Y2ZnTe (#63) was studied in r2SCAN meta-GGA (remark: the magnetic order is undecided), where its magnetic moment equals 0.11 μB/atom.
Within r2SCAN meta-GGA, Ti47MoIn16 (#8) is found to have a density of 5.94 g/cm³, an energy above competing phases of 13 meV/atom, a cohesive energy of 4.32 eV/atom and a states at Fermi level of 0.68 per eV per atom.
Within r2SCAN meta-GGA, PrCrGe3 (#194) is found to have a volume of 19.5 Å³/atom. Measurements on it find a volume of 18.63 Å³/atom (295 K, diffraction).
Within r2SCAN meta-GGA, the (201) surface of MgHf2Pt2 (P4/mbm) is found to have a surface energy of 1.61 J/m2.